crystal; symmetry; case; functional; remark; result; expt.
hexagonal MoReW2Se8; P-6m2, #187; periodic 2/2 multilayer; DFT (PBE); -; "density of electronic states g(E) within roughly 0.4 eV on either side of the Fermi level 0.257 states/eV per atom; spin polarization P close to the Fermi level 13.23 %; maximum site-projected spin moment 0.298 Bohr magnetons"; -
trigonal Ni3Co3MoW; P3m1, #156; periodic 2/2 multilayer; RPBE; -; enthalpy of formation -0.04 eV/atom; -
PtSe2; -; sheet, two layers, parallel, Se over a deeper Se; PBE+D3(BJ); -; adhesion energy between the two layers 0.569 J m-2; -
cubic TiBaO3; -; -; DFT (r2SCAN); -; volume per atom 12.7 A^3/atom; volume 13.61 Å³/atom (diffraction)
CdCl2; -; sheet; LDA (VWN); -; calculated band gap Eg 3.69 eV; -
CdI2-type NiTe2; -; -; DFT (PBEsol); -; density of electronic states g(E) within roughly 0.4 eV on either side of the Fermi level 0.538 states/eV per atom; -
NbOS; -; 2D sheet, bilayer, one layer rotated by 180°, O directly above S; optB86b-vdW; doubtful; work function Φ 6.14 eV; -
orthorhombic Ge2STe; Pmc21, #26; -; GW (G0W0 from PBE); -; calculated band gap Eg 1.19 eV; -
GaSe; -; 2D sheet, bilayer, one layer rotated by 180°, Se directly above Ga; DFT-LDA; -; valence band maximum below the vacuum level 5.65 eV; -
ScTaAlAs; Pm; -; DFT (PBEsol); -; density of electronic states g(E) within roughly 0.4 eV on either side of the Fermi level 0.366 states/eV per atom; -
MgCl2; -; 2D sheet, bilayer, 0° twist, Cl atop Cl; PBE+D3(BJ); -; valence band maximum below the vacuum level 8.23 eV; -
C15 Ni2Hf; -; -; LDA (VWN); -; density of electronic states g(E) within roughly 0.4 eV on either side of the Fermi level 0.789 states/eV per atom; -